According to DFT-PBE, alpha-PbO2-type germania has a density of 6.067 g/cm³, a mean distance to the nearest neighbour of 1.897 Å, a lattice constant a of 4.374 Å, a lattice constant b of 5.410 Å, a lattice constant c of 4.840 Å and a mean distance from the Ge site to its 6 nearest neighbours of 1.922 Å. When GeO2 (phase not stated) is measured, the density is 4.228 g/cm³ (298 K).
At the DFT-PBE level, MnCu7Sb4 (space group Amm2) (+1% uniaxial strain along [001]) shows a magnetic moment of 0.27 μB/atom.
According to DFT-PBE, tetragonal FeGa2Se4 (space group I-42m, tetragonal) has a density of states within about 0.2 eV of the Fermi level of 0.280 states/eV per atom, a spin polarisation near the Fermi level of -99.53 % and a largest spin moment on one atom of 3.228 μB.
At the DFT-PBE level, Cu3TeS3Cl (space group R3m) shows a volume of 20.6 Å³/atom. In the lab, it shows a volume of 20.34 Å³/atom (293 K, diffraction).
At the DFT-PBEsol level, tetragonal PbLaV2O5 (space group P4/mmm, tetragonal) shows a density of 7.821 g/cm³, a mean distance to the nearest neighbour of 2.096 Å, a lattice constant a of 3.854 Å, a lattice constant c of 7.546 Å and a mean distance from the La site to its 8 nearest neighbours of 2.544 Å.
According to PBE+D3(BJ), A7 antimony (remark: without LO-TO splitting) has a highest zone-center phonon of 143 cm-1. Experimentally, it has a highest zone-centre phonon of 149.2 cm⁻¹ (rhombohedral beta-phase (grey arsenic type), Raman spectroscopy).
At the DFT-PBE level, TiS (space group F-43m) shows a density of states within about 0.2 eV of the Fermi level of 1.359 states/eV per atom, a mean Fermi velocity of 2.548 10⁵ m/s, a spin polarisation near the Fermi level of 48.32 %, a largest spin moment on one atom of 0.619 μB and an energy relative to the R-3m structure of 388.0 meV/atom.
According to DFT-PBE, rhombohedral TaVCSi (space group R3m, rhombohedral) (pressure: 15 GPa) has a density of states within about 0.2 eV of the Fermi level of 0.887 states/eV per atom and a mean Fermi velocity of 3.462 10⁵ m/s.
According to DFT-PBE, tetragonal Ta3NbRu4 (space group I4/mmm, tetragonal) (uniaxial strain ∥ [001]: +3.6%, transverse dimensions constant) (remark: doubtful) has an energy relative to the unstrained cell of 19.47 meV/atom.
At the non-SCC DFTB (tight binding) level, alpha-quartz SiO2 (space group P3221) (-1.6% biaxial strain in the (0001) plane) shows an energy relative to the unstrained cell of 1.606 meV/atom and a mean in-plane stress, positive in tension of -1.300 GPa.
According to r2SCAN+D3(BJ)-ATM+SOC, hexagonal MoSTe (space group P63mc, hexagonal) has an elastic constant C33 of 51.84 GPa, an elastic constant C44 of 17.54 GPa and a Poisson's ratio (Hill average) of 0.210.
At the WC level, GaBNP (space group P3m1) (at 10 GPa) shows a lowest optical phonon at the zone centre (negative if imaginary) of 149.1 cm⁻¹.